Benchmark for orthorhombic GeSe

Direct gap: calculated: PBEsol 0.79 eV; GW (G0W0@PBEsol) 1.18 eV; HSE06 1.38 eV; PBE 0.90 eV; DD-RSH-CAM with spin-orbit coupling, on the r2SCAN+rVV10 structure 1.29 eV; SCAN 1.02 eV; evGW0, on the r2SCAN+rVV10 structure 1.57 eV; GW (G0W0@PBE) 1.20 eV; PBE+rVV10L 0.87 eV; vdW-DF-cx 0.77 eV; GW (G0W0@r2SCAN) 1.35 eV; LDA 0.78 eV; WC 0.78 eV; PBE0 2.03 eV | measured: 1.15 eV (smallest direct gap, single crystal, room-temperature absorption); 1.21 eV (smallest direct gap, orthorhombic layered, 300 K, photoreflectance)
Density: calculated: rVV10 5.026 g/cm³; HSE06+D3 5.42 g/cm³; r2SCAN+D4 5.25 g/cm³; optB86b-vdW 5.41 g/cm³; r²SCAN 5.08 g/cm³; vdW-DF-cx 5.61 g/cm³; HSEsol 5.6 g/cm³; rev-vdW-DF2 5.336 g/cm³; PBE 5.11 g/cm³; vdW-DF3-opt2 5.41 g/cm³; r2SCAN+rVV10 5.32 g/cm³ | measured: 5.6 g/cm³ (orthorhombic, 298 K); 5.52 g/cm³ (orthorhombic)
Bulk modulus: calculated: r2SCAN+rVV10 29 GPa; r2SCAN+D4 26 GPa; LDA 40.25 GPa; rev-vdW-DF2 28.95 GPa; r²SCAN 23 GPa; rVV10 28.4 GPa | measured: 37.9 GPa
Band gap: calculated: HSEsol 1.16 eV; mTASK, on the r2SCAN+rVV10 structure 1.50 eV; GW (G0W0@r2SCAN) 1.53 eV; revPBE 0.66 eV; HSE06 with spin-orbit coupling 1.33 eV; GW (G0W0@PBE) 0.93 eV; PBE 0.63 eV; mBJ 1.16 eV; r2SCANh 1.48 eV; LDA 0.56 eV; r2SCAN+D4 1.08 eV; QSGW, on the r2SCAN+rVV10 structure 1.73 eV; an optimally tuned hybrid with spin-orbit coupling, on the r2SCAN+rVV10 structure 1.37 eV; PBEsol 0.57 eV | measured: 1.14 eV (orthorhombic, single crystal); 1.2 eV (optical); 1.16 eV (orthorhombic)
Volume: calculated: HSEsol 22.47 Å³/atom; r2SCAN+D4 23.95 Å³/atom; PBEsol 22.03 Å³/atom; HSE06 24.02 Å³/atom; optB88-vdW 24.99 Å³/atom; r2SCAN0 24.59 Å³/atom; r²SCAN 24.78 Å³/atom; LDA 21.6 Å³/atom; PBE0 24.21 Å³/atom; vdW-DF-cx 22.44 Å³/atom; revTPSS 22.57 Å³/atom; vdW-DF3-opt2 23.26 Å³/atom; MS2 22.66 Å³/atom; PET-MAD (a learned potential that was trained on r2SCAN), at its own relaxed structure and not DFT's 24.81 Å³/atom | measured: 22.57 Å³/atom (diffraction); 22.91 Å³/atom (diffraction)